{"compound": "rock-salt SrO", "space_group": "Fm-3m", "system": "-2% biaxial strain in the (001) plane", "method": "PBEsol", "remark": "without LO-TO splitting", "highest optical phonon frequency at Γ [cm⁻¹]": 248, "experiment": "unstrained SrO (Fm-3m): highest zone-centre phonon = 227 cm⁻¹ (infrared dielectric response)"}
{"compound": "TiWMoAl", "space_group": "F-43m, No. 216", "method": "PBE", "remark": "without LO-TO splitting", "highest optical phonon frequency at Γ [cm⁻¹]": 328}
{"compound": "tetra-auricupride (AuCu)", "system": "biaxially strained by +1.5% in the (001) plane, cell otherwise fixed", "method": "EAM (force field)", "remark": "without LO-TO splitting", "highest optical phonon frequency at Γ [cm⁻¹]": 184}
{"compound": "RbLiSe", "space_group": "P4/nmm, No. 129", "method": "PBEsol", "remark": "without LO-TO splitting", "highest optical phonon frequency at Γ [cm⁻¹]": 358}
{"compound": "luzonite Ga3AlAs4", "space_group": "P-43m, No. 215", "method": "PBEsol", "remark": "without LO-TO splitting", "highest optical phonon frequency at Γ [cm⁻¹]": 355}
{"compound": "Hf2CN", "space_group": "P4/mmm, No. 123", "method": "PBEsol", "remark": "without LO-TO splitting", "highest optical phonon frequency at Γ [cm⁻¹]": 558}
{"compound": "Sc2GaN3", "space_group": "I4/mmm", "method": "PBEsol", "remark": "without LO-TO splitting", "highest optical phonon frequency at Γ [cm⁻¹]": 648}
{"compound": "LuHgSn", "space_group": "F-43m, No. 216", "method": "LDA", "remark": "without LO-TO splitting", "highest optical phonon frequency at Γ [cm⁻¹]": 128}
{"compound": "Ti2NbCN2", "space_group": "I4mm", "method": "SevenNet-l3i5 (machine-learned potential)", "remark": "without LO-TO splitting", "highest optical phonon frequency at Γ [cm⁻¹]": 692}
{"compound": "zinc-blende aluminum phosphide", "space_group": "F-43m, No. 216", "system": "(110) in-plane biaxial strain of +1.6%", "method": "GFN1-xTB (tight binding)", "remark": "without LO-TO splitting", "highest optical phonon frequency at Γ [cm⁻¹]": 361, "experiment": "unstrained AlP (F-43m): zone-centre TO phonon = 54.6 meV (300 K)"}
{"compound": "sodium bifluoride", "space_group": "R-3m, No. 166", "system": "at p = 2 GPa", "method": "PBEsol", "remark": "without LO-TO splitting", "highest optical phonon frequency at Γ [cm⁻¹]": 1780, "experiment": "NaHF2 (R-3m) at ambient pressure: highest zone-centre phonon = 1500 cm⁻¹ (A2u, HF2 asymmetric stretch, broad band, vibrational and neutron spectroscopy)"}
{"compound": "MgZnSe2", "space_group": "R-3m, No. 166", "method": "SevenNet-l3i5 (machine-learned potential)", "remark": "without LO-TO splitting", "highest optical phonon frequency at Γ [cm⁻¹]": 232}
{"compound": "HfNb2N3", "space_group": "I4/mmm", "method": "PBEsol", "remark": "without LO-TO splitting", "highest optical phonon frequency at Γ [cm⁻¹]": 608}
{"compound": "Ru2CuAl", "space_group": "I-4m2, No. 119", "method": "SevenNet-l3i5 (machine-learned potential)", "remark": "without LO-TO splitting", "highest optical phonon frequency at Γ [cm⁻¹]": 290}
{"compound": "layered LiCoO2", "space_group": "R-3m", "system": "-3% biaxial strain in the (10-10) plane", "method": "PBEsol", "remark": "without LO-TO splitting", "highest optical phonon frequency at Γ [cm⁻¹]": 611, "experiment": "unstrained LiCoO2 (rhombohedral layered, R-3m): highest zone-centre phonon = 595 cm⁻¹ (Raman spectroscopy)"}
{"compound": "NaCl-type lithium iodide", "system": "-1% [001] uniaxial strain", "method": "MACE-MPA-0 (machine-learned potential)", "remark": "without LO-TO splitting", "highest optical phonon frequency at Γ [cm⁻¹]": 116, "experiment": "LiI (Fm-3m): highest zone-centre phonon = 144 cm⁻¹ (film, far-infrared transmission)"}